KSn(SO4)F (P-1): theory against experiment

Volume. Calculations give 17.54 Å³/atom with HSE, 15.83 Å³/atom with r2SCAN+rVV10, 17.5 Å³/atom with PBE0 and 16.64 Å³/atom with r²SCAN. Measurements give 16.49 Å³/atom (diffraction).